Calculated properties

r2SCAN+rVV10 gives the (100) face of magnesium molybdenum cobalt germanide (MgMo3Co4Ge4) in I-42m, no. 121 (no spin) a surface energy of 2.78 J/m².
HSE06 hybrid DFT predicts that lithium manganese niobium oxide (Li2MnNb2O5) in R3m, no. 160 has a net moment of 0.00 μB per atom.
r2SCAN+rVV10 gives the (001) face of yttrium magnesium sulfide (Y2MgS4) in I-4m2, no. 119 a surface energy of 0.72 J/m².
r2SCAN meta-GGA predicts that strontium cobalt iron nitride (Sr4CoFeN4) in P2_1/m, no. 11 has a volume of 18.4 Å³ per atom.
r2SCAN meta-GGA gives BaMn2Cu3GeAs2 in P4mm a largest atomic moment of 3.74 μB, a magnetisation of 0.00 T, a size of the spin polarisation at Fermi level of 0.00 % and a lead of parallel spins over the best other order of -132 meV per magnetic atom.
the RPA on formation and cohesion (on r2SCAN's orbitals) gives SbO(AsO4) in C2/c a formation energy by the RPA of -1.44 eV per atom and a cohesive energy by the RPA of 3.99 eV per atom.
HSE06 hybrid DFT gives SrSiN2 in P2_1/c, no. 14 a calculated band gap of 4.06 eV. In experiments on SrSiN2 (P21/c), the band gap is 4.2 eV (powder, diffuse reflectance).
HSE06 hybrid DFT predicts that Ga5As3P2 in Cmc2_1, no. 36 has a volume of 21.9 Å³ per atom.